| compound | symmetry | case | experimental value | theory | remark | result |
|---|---|---|---|---|---|---|
| ScAgSn | P63mc | (10-10) surface, 3.9 Å film | - | PBEsol | - | electronic DOS in a window of about ±0.2 eV centered on the Fermi energy 1.300 states/eV per atom |
| Bi2BaLi4 | #166 | - | - | r2SCAN+D3(BJ) | - | calculated smallest valence-to-conduction band gap at the same k-point 1.192 eV |
| RuCoNiAl | I-4m2 | - | - | HISS | - | electronic DOS in a window of about ±0.4 eV centered on the Fermi energy 0.253 states/eV per atom; degree of spin polarisation around E_F -14.11 %; largest local magnetic moment (spin contribution) 2.284 μB |
| VHf3S2Se6 | #8 | neutral Hf vacancy (Vac_Hf) (next to 1 S and 5 Se), pure-element reservoirs, 36-atom supercell | - | r2SCAN+D3(BJ) | - | E_form 7.91 eV |
| GaZnNi2Sc4 (10-10) | #166 | 3.9 Å slab | - | PBEsol | - | electronic DOS in a window of about ±0.2 eV centered on the Fermi energy 1.140 states/eV per atom |
| GaMn4Ge | #63 | - | - | PBEsol+DMFT | - | largest screened d-shell local moment in the paramagnetic phase 3.479 μB; largest instantaneous d-shell magnetic moment 3.641 μB |
| Ge2BiInTe5 | P3m1 | neutral Ge-on-In antisite, 36-atom cell, from the pure elements | - | HSE06 | doubtful: it includes the strain energy of another functional's geometry | E_form 0.32 eV |
| L12 FeNi3 | - | - | ordered moment 2.97 μB (for Fe, neutron diffraction) | optB88-vdW | - | electronic DOS in a window of about ±0.4 eV centered on the Fermi energy 0.870 states/eV per atom; degree of spin polarisation around E_F -59.46 %; largest local magnetic moment (spin contribution) 2.798 μB |
| La2CaP | - | (11-20) film, thickness ≈ 8 Å, indices referred to the ordered cell, Sr substituted for the outermost Ca | - | HSE06 | - | workfunction 2.68 eV |
| Ir2Cr | #189 | - | - | PBEsol | - | elastic modulus C33 634.6 GPa; elastic modulus C44 162.1 GPa; polycrystalline Poisson's ratio ν (Hill average) 0.278; polycrystalline P-wave velocity 5.700 km/s; polycrystalline transverse sound velocity 3.161 km/s; Debye temperature from elastic constants 444.0 K |
| IrSrGe3 (100) | #107 | 11.1 Å slab | - | r2SCAN | - | electronic DOS in a window of about ±0.2 eV centered on the Fermi energy 0.398 states/eV per atom |
| SrCaMg4O6 | C2 | - | - | SevenNet-l3i5+D3(BJ) (machine-learned potential) | - | highest Gamma-point phonon wavenumber of the calculated cell 567.4 cm-1; enthalpy of mixing ΔH_mix from the C2/m end members SrCa5O6 and SrMg5O6 39.17 meV per atom |
| GaScY (100) | #129 | 10.6 Å slab | - | r2SCAN | - | mean distance to the closest neighbouring atom 2.888 Å; slab thickness d between the centres of the outermost atoms 8.617 Å; smallest interatomic separation 2.751 Å |
| ZnIr2Sn2 | P-3m1 | (10-10) surface, 11.3 Å film | - | HSE06 | doubtful | workfunction 4.62 eV |
| OsYRa2O6 | #225 | N-for-O substitution (N_O), 1/18 substitution | - | PBEsol | not the ground state | energy of substitution 3.06 eV |
| BiCaO2Cl (010) | #11 | 6.1 Å slab | - | HSE06 | - | electron affinity (EA) 1.72 eV |
| Ga3InAs2Sb2 | #8 | - | - | HSE06 | doubtful: the gap is so narrow that the bands may be inverted | conduction-band effective mass 0.03 m_e |
| LiZrPdIn | F-43m | Pb substituting for In, 1 in 8 | - | HSE06 | - | calculated widest band gap in the vicinity of the Fermi level 0.762 eV; calculated energy gap between occupied and unoccupied states 0.000 eV |
| TiTa2HfSe8 | - | P-for-Se substitution (P_Se) (site 1 of 8) in a sheet, 1/32 substitution | - | PBEsol | - | workfunction 5.12 eV |
| InAl3As4 | I212121 | neutral Li interstitial, 32-atom cell, from the pure elements | - | optB86b-vdW | doubtful: it includes the strain energy of another functional's geometry | E_form 0.34 eV |
| Zr2N2O | I4/mmm | (100) surface, 6.0 Å film | - | PBEsol | - | electron affinity (EA) 2.40 eV |
| In4Al4As5Sb3 | Cm | Si substituting for Al (site 1 of 4), 25% Si | - | HSE06 | - | calculated energy gap between occupied and unoccupied states 0.000 eV |
| chalcopyrite BeGeN2 (110) | - | 5.9 Å slab | - | PBEsol | - | electron affinity (EA) 3.99 eV |
| SnNbZrS6 | #156 | As-for-S substitution (As_S) (site 5 of 6), 1/24 substitution | - | rev-vdW-DF2 | - | energy of substitution 1.89 eV |
| L12 CuAu3 (311) | - | 4.8 Å slab | - | WC | doubtful: it includes the strain energy of another functional's geometry | surface energy 1.59 J m⁻² |
| NiGaO3 | R-3 | (110) surface, 8.0 Å film | - | HSE03 | - | total magnetic moment per atom 0.20 μ_B/atom |
| Pt5S3Se5Te2 | #156 | Bi-for-Se substitution (Bi_Se) (site 5 of 5), 5% Bi doping | - | r2SCAN+D3(BJ) | - | electronic DOS in a window of about ±0.4 eV centered on the Fermi energy 0.248 states/eV per atom |
| ordered Rb0.5Li0.5Cl (100) | #129 | 9.4 Å slab | - | HSE06 | - | calculated smallest valence-to-conduction band gap at the same k-point 6.143 eV |
| AlPtY | #62 | - | - | r2SCAN | - | electronic DOS in a window of about ±0.4 eV centered on the Fermi energy 0.508 states/eV per atom |
| iridium diphosphide (010) | #14 | 8.7 Å slab | - | HISS | doubtful | workfunction 5.17 eV |
| V2CAs2 | #166 | - | - | rVV10 | - | cell volume per atom 15.3 A^3/atom |
| TaWO4 | Pmn21 | (100) surface, 5.5 Å film | - | HSE06 | doubtful: it includes the strain energy of another functional's geometry | surface energy 1.03 J m⁻² |